[GGA-PBE] HfAlC₂ [P4/mmm, #123]: mean atomic volume = 11.5 Å³ per atom
[GGA-PBE] Lu₂CoC₄ [Ibam, #72]: mean atomic volume = 12.2 Å³ per atom
[MACE-MPA-0 (machine-learned potential)] ordered Rb₀.₅Li₀.₅F [C2/c, #15], +2.4% strain applied along the [100] axis: mean atomic volume = 17.2 Å³ per atom [experiment: unstrained Rb0.5Li0.5F (C2/c): volume 15.92 Å³/atom (diffraction)]
[GGA-PBEsol] ZnB4Ge [Pmmm]: mean atomic volume = 9.5 Å³ per atom
[LDA] Mg₂ZnO₃ [P3̄m1, #164], (0001) in-plane biaxial strain of -1.2%: mean atomic volume = 9.2 Å³ per atom
[GGA-PBE] ordered Hg₀.₇₅Zn₀.₂₅Te [P4̄m2, #115], (001) in-plane biaxial strain of +2.4%: mean atomic volume = 35.3 Å³ per atom
[PET-OMat-S (machine-learned potential)] AuCo3Sn4 [C2/m]: mean atomic volume = 18.5 Å³ per atom
[CHGNet 0.3.0 (machine-learned potential)] Bi2CoAlO6 [P4/mmm]: mean atomic volume = 11.1 Å³ per atom
[PET-OMat-S+D3(BJ) (machine-learned potential)] trigonal magnesium antimonide: mean atomic volume = 25.3 Å³ per atom [experiment: volume 26.18 Å³/atom (diffraction)]
[PET-MAD-S 1.6 (machine-learned potential)] ScTaInC [P3m1, #156], P3m1 ordering, 17% unlike pairs: mean atomic volume = 16.7 Å³ per atom
[GGA-PBEsol] Mg₃P [Pm3̄m, #221]: mean atomic volume = 18.6 Å³ per atom
[GGA-PBE] La2PtSnO6 [R-3]: mean atomic volume = 14.4 Å³ per atom